Computed values

Within DFT (PBEsol), hexagonal AuLuGe (P63mc) (external pressure of 12 GPa) is found to have a c-axis resistivity–mean free path product of 80.10 10⁻¹⁶ Ω m². trigonal RuCuAg2 (P3m1) was studied in PET-OMat-S (machine-learned potential) (remark: without LO-TO splitting), where its top zone-centre optical mode equals 224 cm⁻¹. Within PW91, alpha-tin (Fd-3m) is found to have a mean atomic volume of 36.8 A^3/atom. As measured, it has a volume of 34.19 Å³/atom (diffraction). B2 ScRh (Pm-3m) was studied in DFT (PBEsol) (remark: doubtful: differences from other cells or methods may come from unequal k-meshes, smearings or other settings), where its orientation-averaged linear thermal expansion coefficient αL(300 K) equals 8.634 ×10⁻⁶ K⁻¹ and its overall Grueneisen parameter (T = 300 K) equals 1.677.